First-principles data

Calculations on AgZn2AlSe4 (I-4) with HSE06+D3 yield a cell volume per atom of 22.9 Å³ per atom. With r2SCAN meta-GGA, we obtain for orthorhombic Ni2CrWO8 (Pmmn, orthorhombic) a cell volume per atom of 12.0 Å³ per atom. Calculations on Hf4CoSi (P4/mcc) with r2SCAN meta-GGA yield a cell volume per atom of 18.2 Å³ per atom. With r2SCAN meta-GGA, we obtain for CuAu-I ordered InGaAs2 (P-4m2, tetragonal) a cell volume per atom of 25.5 Å³ per atom. With r2SCAN meta-GGA, we obtain for Co2Be6B (P-62m) a cell volume per atom of 8.2 Å³ per atom. With r2SCAN+rVV10, we obtain for monoclinic BST50 (BaSrTi2O6) (Cm, monoclinic) a cell volume per atom of 12.3 Å³ per atom. With r2SCAN+D4, we obtain for trigonal Sb4As2Te3 (P-3m1, trigonal) a cell volume per atom of 29.6 Å³ per atom. With r2SCAN meta-GGA, we obtain for hexagonal Sc7Al (P-6m2, hexagonal) a cell volume per atom of 23.5 Å³ per atom. Calculations on Ni3GaTe2 (P63/mmc) with r2SCAN+rVV10 yield a cell volume per atom of 16.3 Å³ per atom. With HSE06+D3, we obtain for Cu2HgSiTe4 (I-42m) a cell volume per atom of 26.7 Å³ per atom. With r2SCAN meta-GGA, we obtain for monoclinic La2ZrTiO4N2 (P2_1, monoclinic) a cell volume per atom of 13.3 Å³ per atom. Calculations on triclinic zinc tungstate (ZnWO4) (P-1, triclinic) with r2SCAN+U yield a cell volume per atom of 12.8 Å³ per atom. In experiments on ZnWO4 (P2/c), the volume is 11.03 Å³/atom (diffraction). With r2SCAN meta-GGA, we obtain for CmTiO3 (Pnma) a cell volume per atom of 12.0 Å³ per atom. With r2SCAN meta-GGA, we obtain for hexagonal LuAP (LuAlO3) (P6_3/mmc, hexagonal) a cell volume per atom of 11.3 Å³ per atom. With r2SCAN meta-GGA, we obtain for tetragonal Tc2GaAlGe2 (P4mm, tetragonal) a cell volume per atom of 14.2 Å³ per atom. With r2SCAN+U, we obtain for ScMoO2 (C2/c) a cell volume per atom of 14.0 Å³ per atom. Calculations on Ga4Si2As2TeSe3 (P3m1) with optB88-vdW yield a cell volume per atom of 25.6 Å³ per atom. Calculations on hexagonal PdCd (P6_3/mmc, hexagonal) with r2SCAN meta-GGA yield a cell volume per atom of 17.3 Å³ per atom. Measurements on PdCd (P4/mmm) find a volume of 16.64 Å³/atom (diffraction). With r2SCAN meta-GGA, we obtain for monoclinic sodium metavanadate (NaVO3) (Cc, monoclinic) a cell volume per atom of 10.9 Å³ per atom. In experiments on NaVO3 (Pnma), the volume is 13.85 Å³/atom (diffraction). Calculations on AgHgZnInSeS3 (P1) with HSEsol yield a cell volume per atom of 23.6 Å³ per atom. Calculations on orthorhombic Zr2MnNi3Sb3 (Imm2, orthorhombic) with r2SCAN meta-GGA yield a cell volume per atom of 18.6 Å³ per atom. With r2SCAN meta-GGA, we obtain for KBa3Ti2Nb2O12 (P-4m2) a cell volume per atom of 13.0 Å³ per atom. Calculations on cubic Ho6MgFeNi8Sb8 (F-43m, cubic) with r2SCAN meta-GGA yield a cell volume per atom of 20.1 Å³ per atom. Calculations on rhombohedral Li6TaTe3SeI3 (R3, rhombohedral) with r2SCAN meta-GGA yield a cell volume per atom of 31.4 Å³ per atom. Calculations on β-zinc phosphate with r2SCANh yield a cell volume per atom of 11.2 Å³ per atom. Measurements on Zn3(PO4)2 (C2/c) find a volume of 12.80 Å³/atom (diffraction). Calculations on hexagonal Ta4GeC3 (P6_3/mmc, hexagonal) with r2SCAN+rVV10 yield a cell volume per atom of 12.5 Å³ per atom. With r2SCAN meta-GGA, we obtain for orthorhombic Li2SiS3 (Cmc2_1, orthorhombic) a cell volume per atom of 19.6 Å³ per atom. With r2SCAN meta-GGA, we obtain for trigonal LiNi3Zn2 (P-3m1, trigonal) a cell volume per atom of 11.2 Å³ per atom. Calculations on α-lithium gallate (R-3m, rhombohedral) with r2SCANh yield a cell volume per atom of 8.7 Å³ per atom. Measurements on LiGaO2 (Pna21) find a volume of 10.75 Å³/atom (diffraction). Calculations on rhombohedral AlMo(BO3)2 (R-3, rhombohedral) with r2SCAN+U yield a cell volume per atom of 9.0 Å³ per atom. With r2SCAN meta-GGA, we obtain for pyrite-type PbO2 (Pa-3) a cell volume per atom of 12.9 Å³ per atom. As measured, PbO2 (P42/mnm) has a volume of 13.88 Å³/atom (diffraction). With r2SCAN meta-GGA, we obtain for tetragonal LuScPd4SnGe (P4/mmm, tetragonal) a cell volume per atom of 17.2 Å³ per atom.